DFT results

With r²SCAN, we obtain for Ni4O3 (Pm-3m) a compression modulus of 189 GPa.

With r²SCAN, we obtain for niobium diantimonide (C2/m) a compression modulus of 103 GPa.

Calculations on rhombohedral LAO with evGW0 from r2SCAN yield an Eg^dir (evGW₀) of 6.54 eV. As measured, LaAlO3 (R-3c) has a band gap of 5.6 eV (perovskite).

Calculations on Hf3Os2AgBi (P4/nmm) with r²SCAN yield a net magnetic moment μ of 0.0 μB per atom.

Calculations on Ca2LaCu4 (R-3m) with r2SCAN+rVV10 yield a G of 11 GPa and a modulus of elasticity in tension of 31 GPa.

Calculations on the (112) Sr2MgPt2 surface (Immm) with r²SCAN yield a work function φ of 2.9 eV.

With r2SCAN+U, we obtain for Li16Ni4SiO4(PO4)7 (P1) a compression modulus of 53 GPa.

Calculations on A15 Mo3Ga with r²SCAN yield a mean atomic volume of 15 A^3/atom. In the lab, it shows a volume of 15.05 Å³/atom (35 K, diffraction).

Calculations on the (100) surface of Lu3Al5O12 (Ia-3d) with r²SCAN (remark: may be polar) yield a γ_surf of 2.6 J m⁻².

With r²SCAN, we obtain for the (112) iron digermanide surface (I4/mcm) a work function φ of 4.3 eV.

Calculations on Pt2B (Cmcm) with r2SCAN+rVV10 yield a calculated density of 17.61 g/cm3, a cohesive energy of 6.40 eV/atom and a DOS at the Fermi level of 0.454 per eV per atom.

Calculations on the (010) surface of Ta3WNi2 (Fmm2) (no spin) with r²SCAN yield a γ_surf of 3.0 J m⁻².

Calculations on NaSr3SbO6 (C2) with r²SCAN yield a ΔHf of -2.3 eV/atom.

Calculations on the (001) La3YSi4O13 surface (P-1) with r²SCAN yield a γ_surf of 0.9 J m⁻².

With r2SCAN+rVV10, we obtain for LaNb3W3MoS14 (P-6) a ΔHf of -1.2 eV/atom.

Calculations on Ti6O (P-31c) with r²SCAN yield a net magnetic moment μ of 0.0 μB per atom.

Calculations on NdTaO4 (P21/c) with PBE0 (remark: 4f levels left out) yield a theoretical direct band gap of 6.15 eV.

Calculations on interstitial helium (He_i) in CaTi2Ta4N10 (Amm2) with r²SCAN yield a change in total cell magnetisation on addition of one helium atom of 0.00 Bohr magnetons.

Calculations on Zr3In2C2 (P-3m1) with r²SCAN yield a mean atomic volume of 18 A^3/atom.

Calculations on the (201) LiAgZn4Al2O8 surface (P21) with r²SCAN yield a γ_surf of 0.9 J m⁻².

With GGA-PBEsol, we obtain for AgAlO2 (P63/mmc) a G of 65 GPa and a modulus of elasticity in tension of 172 GPa.

Calculations on the (10-10) tantalum monocarbide surface (P63/mmc) with r²SCAN yield a γ_surf of 2.3 J m⁻². Measurements on TaC (phase not stated) find a mean surface energy of 1.29 J/m² (1373 K).

Calculations on the (001) surface of CaNd2Os3Si9 (Cmmm) with r²SCAN yield a work function φ of 2.6 eV.

With r²SCAN, we obtain for TiV2C (Cmcm) a ΔHf of -0.4 eV/atom.

With r2SCAN+rVV10, we obtain for the (114) Ac3Pb4 surface (Cmcm) a γ_surf of 0.8 J m⁻².

Calculations on KMnSiO2F4 (P-1) with r2SCAN+U (remark: the magnetic order is undecided) yield a highest magnetic moment on any atom of 3.30 Bohr magnetons, a saturation magnetic polarisation Js of 0.33 T and a magnetic energy difference ΔE = E_other − EFM (lowest-energy other order) of 0.0 meV per magnetic atom.

Calculations on Ca4Y2Ni16Si7 (I4/mmm) with r²SCAN yield a ΔHf of -0.5 eV/atom.

Calculations on TaNi2Se2 (Pnma) with r2SCAN+rVV10 yield a G of 32 GPa and a modulus of elasticity in tension of 82 GPa.

With r²SCAN, we obtain for Sr8O7(O2) (P4/mmm) a calculated density of 4.92 g/cm3, an energy relative to competing phases of 23 meV atom⁻¹ and a cohesive energy of 5.15 eV/atom.

With r²SCAN, we obtain for YZrN2 (P4/nmm) an energy relative to competing phases of 45 meV atom⁻¹ and a DOS at the Fermi level of 0.23 per eV per atom.

With a switching path (energies and Berry phases in r2SCAN), we obtain for Sr3Sc4O9 (R3) an intrinsic coercive electric field Ec of 7.2 MV/cm.

Calculations on HfGeO4 (I41/amd) with r²SCAN yield a compression modulus of 222 GPa. When HfGeO4 (I41/a) is measured, the bulk modulus is 242 GPa.